First-principles data

Al2NiRuTi2 in P-6m2, no. 187
functional: PET-OMat-S (machine-learned potential)
lowest optical phonon frequency at Γ (imaginary shown as negative): -89.47 1/cm

GaCdSbSe in R3m, no. 160, on the lattice of CdGaAsSe
functional: GGA-PBEsol
lowest optical phonon frequency at Γ (imaginary shown as negative): 22.94 1/cm

Ag2LaZn3 in P6/mmm
functional: PET-OMat-S (machine-learned potential)
lowest optical phonon frequency at Γ (imaginary shown as negative): 61.51 1/cm

Li2O in Fm-3m, no. 225, +0.8% biaxial strain in the (110) plane
functional: AM05
lowest optical phonon frequency at Γ (imaginary shown as negative): 411.8 1/cm
⟨ε∞⟩: 2.884
isotropically averaged refractive index n(λ → ∞): 1.698
observed: unstrained Li2O (Fm-3m): electronic permittivity 2.68 (infrared reflectivity); unstrained Li2O (cubic, Fm-3m): refractive index 1.644 (at 589 nm, 298 K)